First-principles data

Compound, Symmetry, System, measured, Functional, Result
TaIrSi, Pnma, -, "a = 6.381, b = 3.787, c = 7.268 Å (diffraction, on the paper's own axes)", DFT (r2SCAN), length of lattice vector a 6.400 Å; b-axis lattice constant 3.780 Å; c-axis lattice parameter 7.276 Å
BaAl₂S₄ (barium aluminum sulfide), -, "film with its surfaces parallel to the (100) planes, about 8 Å thick (on the ordered crystal's own axes)", -, DFT (PBEsol), length of lattice vector a 5.878 Å; b-axis lattice constant 7.672 Å; ⟨dNN⟩ 2.389 Å; thickness d from the bottommost to the topmost atom 6.293 Å
RhCo5Al6, P4/mmm, -, -, DFT (r2SCAN), length of lattice vector a 2.854 Å; c-axis lattice parameter 17.09 Å
BeZn₈Te₉, #160, far pair, -, hybrid DFT (HSE06), length of lattice vector a 12.89 Å; c-axis lattice parameter 21.19 Å; minimum distance between the two beryllium atoms 7.064 Å
WMo3S4Se4, Pmm2, -, -, r2SCAN+rVV10, length of lattice vector a 3.237 Å; b-axis lattice constant 12.83 Å; c-axis lattice parameter 5.602 Å
ordered Cd₀.₈Mg₀.₂S₀.₂Te₀.₄Se₀.₄, #12, -, -, DFT (r2SCAN), length of lattice vector a 12.84 Å; b-axis lattice constant 5.779 Å; c-axis lattice parameter 9.154 Å; density ρ 6.301 g/cm^3; ⟨dNN⟩ 2.771 Å; average distance from Mg to its 6 nearest neighbors 2.854 Å
L12 scandium trialuminide, -, -, "a = 4.104 Å (cubic), density 3.032 g/cm³ (X-ray density)", DFT (r2SCAN), length of lattice vector a 4.086 Å; density ρ 3.064 g/cm^3; ⟨dNN⟩ 2.889 Å; average distance from Sc to its 12 nearest neighbors 2.889 Å
Mg₃Pb₃S₄Se₂, #5, -, -, DFT (r2SCAN), length of lattice vector a 7.063 Å; b-axis lattice constant 12.27 Å; c-axis lattice parameter 6.847 Å
ordered Hf₀.₅Zr₀.₅SeTe, #156, "Zr-site Sc (site 1 of 2), 1 in 6", -, r2SCAN+D3(BJ), length of lattice vector a 3.860 Å; c-axis lattice parameter 26.04 Å; average distance from the dopant site to its 6 nearest neighbors 2.799 Å; change in average atomic volume -0.315 %
MoPt4, I4/mmm, "Ag substituting for Pt (next to 12 Pt), 2.78% Ag", -, DFT (r2SCAN), length of lattice vector a 2.755 Å; c-axis lattice parameter 20.14 Å; average distance from the dopant site to its 12 nearest neighbors 2.820 Å; change in average atomic volume 0.294 %
GeS₂ (germanium disulphide), #137, "Ge-site Fe, 1 in 8", -, r2SCAN+D3(BJ), length of lattice vector a 3.470 Å; c-axis lattice parameter 11.00 Å; average distance from the dopant site to its 4 nearest neighbors 2.226 Å; change in average atomic volume -0.463 %
InClBr₂, #1, -, -, HSE06+D3, length of lattice vector a 6.627 Å; b-axis lattice constant 6.827 Å; c-axis lattice parameter 6.705 Å; density ρ 4.125 g/cm^3; ⟨dNN⟩ 2.611 Å; average interlayer distance d 6.461 Å
RuZnO₄, #13, -, -, DFT (r2SCAN), length of lattice vector a 4.508 Å; b-axis lattice constant 5.626 Å; c-axis lattice parameter 5.016 Å; density ρ 6.021 g/cm^3; ⟨dNN⟩ 1.884 Å; lattice parameter β (conventional cell) 92.04 °
LaAu₂AgAl₂, #164, -, -, DFT (r2SCAN), length of lattice vector a 4.433 Å; c-axis lattice parameter 7.240 Å; density ρ 9.363 g/cm^3; ⟨dNN⟩ 2.742 Å; smallest interatomic separation 2.591 Å
EuSeO₃Cl, #62, -, -, DFT (PBEsol), length of lattice vector a 7.189 Å; b-axis lattice constant 7.095 Å; c-axis lattice parameter 8.941 Å
Cr₅Mn, #12, -, -, DFT (PBEsol), length of lattice vector a 8.859 Å; b-axis lattice constant 2.804 Å; c-axis lattice parameter 5.609 Å; density ρ 7.913 g/cm^3; ⟨dNN⟩ 2.419 Å; lattice parameter β (conventional cell) 108.5 °